Simulation summary

| Compound | Symmetry | System | Method | Result | expt. |
|---|---|---|---|---|---|
| orthorhombic TaWCo₃Ni₃ | Amm2, orthorhombic | - | HSE06 | V/N 11.4 Å^3/atom | - |
| rhombohedral perovskite LaGaO₃ | - | at 1.5 GPa | HSE06 | theoretical energy band gap 5.58 eV | LaGaO3 (Pnma) at ambient pressure: band gap 4.4 eV |
| monoclinic TaSn₂S₂Se₄ | Cm, monoclinic | - | r2SCAN+D3(BJ) | V/N 25.1 Å^3/atom | - |
| monoclinic In₃Ga₂PAs₄ | Cm, monoclinic | - | r²SCAN | formation energy -0.41 eV per atom | - |